crystal  symmetry  case  functional  remark  result  experiment
Sn₂GeSi  R3m, No. 160  -  DFT-PBEsol  -  energy of formation 0.17 eV per atom  -
VInSrO₄  I4mm, No. 107  on the lattice of SrInCrO4  DFT-PBEsol  -  density of states within about 0.2 eV of the Fermi level 0.381 states/eV per atom  -
face-centered cubic Co  -  -  RPBE  -  elastic Debye temperature 484.6 K  Debye temperature = 410 K (cubic)
TiZrPb₂O₆  P4mm, No. 99  -3.6% biaxial strain in the (110) plane, other dimensions held  DFT-PBEsol  -  mean distance to the nearest neighbour 2.017 Å; shortest distance from Zr to its first shell of neighbours 1.961 Å; longest distance from Zr to its first shell of neighbours 2.157 Å  -
Ag2InScO4  P-3m1  -  DFT-PBEsol  -  lowest optical phonon at the zone centre (negative if imaginary) 32.99 cm⁻¹; mean electronic relative permittivity 5.879  -
Hf₂CaSrO₆  P4/mmm, No. 123  at 3 GPa  LAK  doubtful  hole mass (harmonic mean over directions) 1.280 m_e  -
C40 VSi₂  P6₄22, No. 181  -  RPBE  -  density of states within about 0.2 eV of the Fermi level 0.573 states/eV per atom  -
MnPS₃  C2/m, No. 12  +2.25% uniaxial strain along [010]  LDA+U  -  net moment 0.00 μB per atom  -
PbZnTe2  I4/mcm  -  PET-MAD-S 1.6 (machine-learned potential)  without LO-TO splitting  top optical phonon 190 cm⁻¹  -
Al2B2N3P  P3m1  -  PBE+D3(BJ)  -  energy of formation -0.36 eV per atom  -
AlGaAsSb  P3m1, No. 156  +2% biaxial strain in the (0001) plane  PET-OMAD-S (machine-learned potential)  -  volume 26.4 Å³ per atom  -
Pb₂CGe  P3m1, No. 156  -  DFT-PBEsol  -  volume 24.4 Å³ per atom  -
GaInPAs  R3m, No. 160  +1% biaxial strain in the (0001) plane  DFT-PBE  -  lowest optical phonon at the zone centre (negative if imaginary) 56.08 cm⁻¹  -
A15 Cr₃Si  -  -2% biaxial strain in the (110) plane  PET-OMat-S (machine-learned potential)  -  volume 11.2 Å³ per atom  unstrained Cr3Si (Pm-3n): volume = 11.81 Å³/atom (diffraction)
NiFe₂  Cmmm, No. 65  -  MEAM (force field)  -  energy relative to the I4/mmm order 18.08 meV/atom  -
WSe3  P4/nmm  -  DFT (LDA)  doubtful: it includes the strain energy of another functional's geometry  energy relative to the P4/ncc structure 306.1 meV/atom  -
TiHfCN  P4/mmm  -  optB88-vdW  without LO-TO splitting  top optical phonon 616 cm⁻¹  -
MoSe₂  -  two-dimensional (2D) nanosheet, +1% uniaxial strain along a shortest lattice vector, other dimensions held  GFN1-xTB (tight binding)  without LO-TO splitting  top optical phonon 300 cm⁻¹  -
SnPbPd₅  R3m, No. 160  -  PET-MAD-S 1.6 (machine-learned potential)  -  energy of formation -0.29 eV per atom  -
Sn₃Zr₃N₈  R3̄m, No. 166  -  vdW-DF-cx  -  mean electron mass 0.52 electron masses  -
Er  P63/mmc  -  WC  -  density of states within about 0.2 eV of the Fermi level 15.88 states/eV per atom; mean Fermi velocity 0.275 10⁵ m/s; spin polarisation near the Fermi level -94.05 %; largest spin moment on one atom 2.338 μB  ordered moment = 9 μB (hcp, for Er, neutron diffraction)
Pb2HfTiO6  Pmm2  -0.75% uniaxial strain along [010]  r²SCANh  -  calculated band gap 3.50 eV  -
WNb  Pm3̄m, No. 221  -  SevenNet-l3i5 (machine-learned potential)  -  volume 17.1 Å³ per atom  -
cubic WMgSr₂O₆  -  at 2 GPa  DFT-PBEsol  -  hole mass (harmonic mean over directions) 1.289 m_e  -